Calculated properties

NiMn2Cl6 (P-1, #2) by r2SCAN+U+rVV10 → theoretical E_gap 2.28 eV
Cd2(OH)3F (Imm2) by hybrid DFT (HSE06) → theoretical E_gap 3.50 eV
CrAs3O6 (Ima2, #46) by r2SCAN+U → theoretical E_gap 2.84 eV
TiMn2N (P4/nmm, #129) by r2SCAN+rVV10 → theoretical E_gap 0.00 eV
RuP3 (P-1, #2) by DFT (r2SCAN) → theoretical E_gap 1.18 eV
Na3TeO3F3 (R3, #146) by hybrid DFT (HSE06) → theoretical E_gap 4.60 eV
Li3Mg3As2P (P3m1, #156) by hybrid DFT (HSE06) → theoretical E_gap 1.95 eV
PaNSe (R-3m) by hybrid DFT (HSE06) → theoretical E_gap 2.21 eV
Rb2Pb2S3 (I2_13, #199) by hybrid DFT (HSE06) → theoretical E_gap 2.12 eV
SrPdGe3 (I4mm, #107) by DFT (r2SCAN) → theoretical E_gap 0.00 eV; vs experiment: band gap = 0 eV (BaNiSn3 type, a metal, no gap)
Mg(N3)2 (P-4n2) by DFT (r2SCAN) → theoretical E_gap 4.55 eV
layered perovskite Li2SrTa2O7 (I4/mmm, #139) by hybrid DFT (HSE06) → theoretical E_gap 3.69 eV; vs experiment: band gap = 3.9 eV (powder, diffuse reflectance)
Cs2NbSCl5 (I4mm, #107) by r2SCANh → theoretical E_gap 2.97 eV
NaInTe2 (I4/mcm, #140) by hybrid DFT (HSE06) → theoretical E_gap 1.39 eV
Mg3SiS4Br2 (Pnma, #62) by hybrid DFT (HSE06) → theoretical E_gap 4.90 eV
KPS3 (R3m, #160) by DD-r2SCANH → theoretical E_gap 4.67 eV